ordered HgS0.5Se0.5 (R-3m, #166) by PBE (remark: without LO-TO splitting) -> highest zone-center phonon 170 cm-1
Fe2Co4CdSi (R-3m) by PET-OMat-S (machine-learned potential) -> shear modulus (Hill average) 73.15 GPa, Young's modulus (Hill average) 193.2 GPa, elastic constant C11 306.7 GPa, elastic constant C12 126.9 GPa, elastic constant C13 117.7 GPa, elastic constant C33 276.3 GPa
LiNaNbS6Sb (R3, #146), +1.5% axial strain in the [0001] direction by PBE -> lattice constant a 6.362 Å, lattice constant c 22.08 Å, density 2.812 g/cm³, mean distance to the nearest neighbour 2.490 Å, shortest distance from S to its first shell of neighbours 2.360 Å, longest distance from S to its first shell of neighbours 2.999 Å
Cd2LiPt (Fm-3m, #225), at the lattice parameters of LiPtIn2 by PBEsol (remark: without LO-TO splitting) -> highest zone-center phonon 309 cm-1
FePtPd2Ni4 (Pmm2), +1% biaxial strain in the (010) plane, other dimensions held by PBEsol -> mean distance to the nearest neighbour 2.521 Å, shortest distance from Pt to its first shell of neighbours 2.624 Å, longest distance from Pt to its first shell of neighbours 2.749 Å
Ag4GaLa2Pb (R-3m, #166) by PBE -> density of states within about 0.2 eV of the Fermi level 0.291 states/eV per atom
HfO6V2 (C222, #21), under biaxial strain of -3% in the (100) plane by PBE -> density of states within about 0.2 eV of the Fermi level 0.252 states/eV per atom, spin polarisation near the Fermi level 98.90 %, largest spin moment on one atom 0.935 μB, energy relative to the unstrained cell 9.675 meV/atom, mean in-plane stress, positive in tension -2.364 GPa
CN3Nb3Ti (P4/mmm, #123), under biaxial strain of -2% in the (001) plane by r2SCAN -> lattice constant a 4.304 Å, lattice constant c 4.440 Å, density 7.684 g/cm³, mean distance to the nearest neighbour 2.152 Å, shortest distance from Nb to its first shell of neighbours 2.152 Å, longest distance from Nb to its first shell of neighbours 2.220 Å
CoH3Si (Cmcm, #63), 4 GPa by LDA -> volume 6.9 Å³/atom
B27 titanium monosilicide, under biaxial strain of +3% in the (001) plane by PBE -> computed band gap 0.00 eV [observed: unstrained TiSi (Pnma): band gap = 0 eV (metallic, no gap)]
CuNaSe (P4/nmm, #129) by PBEsol -> volume 18.4 Å³/atom [observed: volume = 19.11 Å³/atom (diffraction)]
F6NaTiTl (F-43m, #216) by r2SCANh -> computed smallest direct gap 4.885 eV
TiC (titanium carbide) (P3m1, #156) by LDA -> density of states within about 0.2 eV of the Fermi level 0.519 states/eV per atom
Hf2NbN3 (I4/mmm), -2.4% uniaxial strain along [001] by r2SCAN -> mean transverse strain 0.397 %
LaOI (P4/nmm) by PBEsol -> volume 25.9 Å³/atom [observed: volume = 26.12 Å³/atom (diffraction)]
zinc-blende GaAs (F-43m), +2% biaxial strain in the (001) plane by bond-order (force field) -> lowest optical phonon at the zone centre (negative if imaginary) 296.8 cm⁻¹
BiMnNa (P4/nmm, #129) by PW91 -> magnetic moment 0.00 μB/atom
CO6Si2 (C2, #5) by PBE -> bulk modulus 81 GPa
Au2AgIn (Pmm2) by PBE -> volume 19.0 Å³/atom
cotunnite-type strontium hydride by r2SCAN -> volume 14.9 Å³/atom [observed: volume = 14.93 Å³/atom (293 K, diffraction)]
MoTe2 (molybdenum ditelluride), ultrathin sheet, -1.2% in-plane biaxial strain by PET-OMat-S (machine-learned potential) -> energy relative to the unstrained cell 3.457 meV/atom, mean in-plane stress, positive in tension -1.288 N/m
ordered CrP0.5As0.5 (P-6m2, #187) by PBE -> density of states within about 0.2 eV of the Fermi level 0.650 states/eV per atom, mean Fermi velocity 3.265 10⁵ m/s, spin polarisation near the Fermi level 24.40 %, largest spin moment on one atom 2.252 μB
TiSiO4 (titanium orthosilicate) (C2/m, #12), uniaxially strained by +3% along [010], zero transverse strain by PBE -> computed band gap 2.41 eV
GaIn2O6Sc (R3, #146) by HSE06 -> computed band gap 4.08 eV
CdMgSSe (R3m, #160) by PBEsol -> lattice constant a 3.840 Å, lattice constant c 18.78 Å, density 5.146 g/cm³, mean distance to the nearest neighbour 2.678 Å
Bi2Br2TiZr, ultrathin sheet by LDA -> density of states within about 0.2 eV of the Fermi level 0.637 states/eV per atom, largest spin moment on one atom 0.000 μB
rock-salt niobium carbide (Fm-3m, #225) by r2SCAN -> formation energy -0.69 eV/atom [observed: formation enthalpy = -33.2 kcal/mol (298 K)]
CuIn2Ni3 (P-6m2, #187) by r2SCAN -> density of states within about 0.2 eV of the Fermi level 0.467 states/eV per atom
La4NiO8Pd (C2/m, #12), 1.5 GPa by PBE (remark: not the ground state) -> density of states within about 0.4 eV of the Fermi level 0.148 states/eV per atom, spin polarisation near the Fermi level -11.26 %, largest spin moment on one atom 1.175 μB
AsBiGaIn (Pmm2, #25) by PBE -> volume 31.5 Å³/atom
BFeV (P-62m, #189) by MS2 (remark: doubtful: it includes the strain energy of another functional's geometry) -> formation energy -0.54 eV/atom
Al9MoTaTi (Fmm2, #42) by PET-OMat-S (machine-learned potential) -> volume 15.6 Å³/atom